DFT results

Within DFT-HSE06, MgBi2HfO6 (R3) is found to have an energy of formation of -2.16 eV per atom.

AlAgSr2 (Fm-3m) was studied in DFT (LDA), where its energy of formation equals -0.15 eV per atom.

Within DFT-r2SCAN, V3HfC4 (Pmm2) is found to have an energy of formation of -0.14 eV per atom.

Within DFT-PBEsol, LaAu2Zn2B (P4/mmm) is found to have an energy of formation of -0.23 eV per atom.

CsKAuSb (P21/m) was studied in DFT (LDA) (remark: doubtful: it includes the strain energy of another functional's geometry), where its energy of formation equals -0.49 eV per atom.

Within SCAN, AuIn3Sb4 (I-42m) (remark: doubtful: it includes the strain energy of another functional's geometry) is found to have an energy of formation of -0.10 eV per atom.

Pd3NiCo4Si4 (I-42m) was studied in DFT (LDA) (remark: doubtful: it includes the strain energy of another functional's geometry), where its energy of formation equals -0.29 eV per atom.

Within SOGGA, ScHfGa6 (P4/mmm) is found to have an energy of formation of -0.53 eV per atom.

CuPt5 (P-62m) was studied in SCAN+rVV10, where its energy of formation equals -0.01 eV per atom.

Within revTPSS, Al2SiO (I-42d) (remark: doubtful: it includes the strain energy of another functional's geometry) is found to have an energy of formation of -0.89 eV per atom.

Within DFT-PBEsol, Na3AlP2 (Ibam) is found to have an energy of formation of -0.51 eV per atom.

Within PET-OMat-S (machine-learned potential), In3P2As (P-4m2) is found to have an energy of formation of -0.23 eV per atom.

CsKLuInCl6 (R3) was studied in PET-MAD-S 1.6 (machine-learned potential), where its energy of formation equals -2.17 eV per atom.

PbHf2Ca3O9 (P-3m1) was studied in DFT-HSE06, where its energy of formation equals -2.78 eV per atom.

GaLi2NaI4 (I4/mmm) was studied in DFT-r2SCAN, where its energy of formation equals -1.22 eV per atom.

TiZr2Mg (P4/mmm) was studied in DFT-PBEsol, where its energy of formation equals 0.00 eV per atom.

V2Hf2C3N (Pmmm) was studied in PET-OMAD-S (machine-learned potential), where its energy of formation equals -0.85 eV per atom.

Within rVV10, CaGe3S4 (Pm) is found to have an energy of formation of -0.89 eV per atom.

Within PET-OMAD-S (machine-learned potential), AuTa4 (Fmmm) is found to have an energy of formation of -0.04 eV per atom.

ordered Cd0.25Hg0.5Mg0.25S (Cm) was studied in DFT-r2SCAN, where its energy of formation equals -0.73 eV per atom.

Al3CdN (Pm-3m) was studied in DFT-r2SCAN, where its energy of formation equals 0.13 eV per atom.

Within DFT-PBEsol, Y2SiSe (R-3m) is found to have an energy of formation of -1.37 eV per atom.

In experiments on AlV2C (P63/mmc), the formation enthalpy is -188 kJ/mol, or -0.488 eV per atom (give or take 0.037, at 298 K, from a reaction's equilibrium temperature). AlV2C (R-3m) was studied in AM05, where its energy of formation equals -0.47 eV per atom.

Within r2SCAN-L, Mg3PtGa3Ge2 (P-62m) is found to have an energy of formation of -0.33 eV per atom.

Zn4Pt3Rh (P4/mmm) was studied in PET-OMat-S (machine-learned potential), where its energy of formation equals -0.53 eV per atom.

ordered Sr2AuAs0.5P0.5 (P2/m) was studied in DFT-HSE06, where its energy of formation equals -0.95 eV per atom.

Within DFT-r2SCAN, InCuTi4C2 (P-6m2) is found to have an energy of formation of -0.65 eV per atom.

Within rVV10, Ge2P2Te5 (P-3m1) is found to have an energy of formation of 0.07 eV per atom.

Within DFT-HSE06, Al6CuTi (Cmmm) (remark: doubtful: it includes the strain energy of another functional's geometry) is found to have an energy of formation of -0.08 eV per atom.

Within WC, C2FNO (P-1) (remark: doubtful: it includes the strain energy of another functional's geometry) is found to have an energy of formation of -0.41 eV per atom.

Within MACE-MPA-0 (machine-learned potential), PdTiGe (P-62m) is found to have an energy of formation of -0.68 eV per atom.

Within DFT (LDA), BeMgC4 (Cmmm) (remark: doubtful: it includes the strain energy of another functional's geometry) is found to have an energy of formation of 0.72 eV per atom.